DFT results

| Compound | Space group | Case | lab value | Functional | Remark | Average volume per atom [A^3/atom] |
|---|---|---|---|---|---|---|
| ordered Sn₀.₁Si₀.₉ | No. 160 | - | - | HSEsol | - | 21 |
| RbLiCdF₆ | No. 149 | - | - | PET-MAD-S 1.6 (machine-learned potential) | - | 17 |
| Hg4ZnS2Se3 | Imm2 | - | - | PBEsol | - | 26 |
| In₂TeS₄ | No. 12 | - | - | rVV10 | - | 27 |
| Co4MnFe3 | Im-3m | - | - | PBEsol | - | 11 |
| Ta₄Mo | No. 166 | +1.5% uniaxial deformation along [112̄0] | - | HISS | - | 18 |
| ordered Sc₀.₅Al₀.₅N | No. 123 | +1.2% biaxial strain parallel to (001) | - | PBEsol | - | 10 |
| ScTaAl₄ | No. 216 | - | - | LAK | - | 17 |
| Sr₃As₂P | No. 189 | - | - | PBEsol | - | 29 |
| TeSe₂ | No. 5 | - | - | r²SCAN+rVV10 | doubtful: it relaxed to a cell whose proportions differ from the given one's by over 8% | 29 |
| niobium (Nb) | No. 166 | - | Nb (Im-3m): volume = 18.07 Å³/atom (diffraction) | PET-MAD-S 1.6 (machine-learned potential) | - | 18 |
| BiAs₃S₆ | No. 11 | - | - | rVV10 | - | 23 |
| ScAlRh2 | Fm-3m | - | - | mBEEF | - | 15 |
| Ti₃VC₂Si₂ | No. 6 | - | - | optB88-vdW | - | 13 |
| beta-tin | No. 141 | +1.6% biaxial strain parallel to (100) | unstrained Sn (I41/amd): volume = 27.05 Å³/atom (diffraction) | GFN1-xTB (tight binding) | doubtful | 22 |
| SnPbSi₂O₈ | No. 65 | - | - | PET-OMat-S (machine-learned potential) | - | 11 |
| MgPt₂In | No. 63 | - | - | PBEsol | - | 16 |
| TiPd₃ | No. 139 | - | TiPd3 (Pm-3m): volume = 13.94 Å³/atom (diffraction) | HSE06 | - | 15 |
| Ti₆ZnSn₂ | No. 189 | - | - | PET-MAD-S 1.6 (machine-learned potential) | doubtful: it relaxed to a cell whose proportions differ from the given one's by over 8% | 18 |
| VPd₂Au | No. 123 | -0.75% uniaxial deformation along [100] | - | HSE06 | - | 15 |
| K₃Cu₃P₂ | No. 166 | - | volume = 23.53 Å³/atom (diffraction) | MACE-MPA-0 (machine-learned potential) | - | 24 |
| CaNiC | No. 131 | - | - | HSE06 | - | 16 |
| ScPtP | No. 187 | - | - | mBEEF | - | 17 |
| SnHg₄S₂Te₃ | No. 8 | - | - | r²SCAN-L | - | 29 |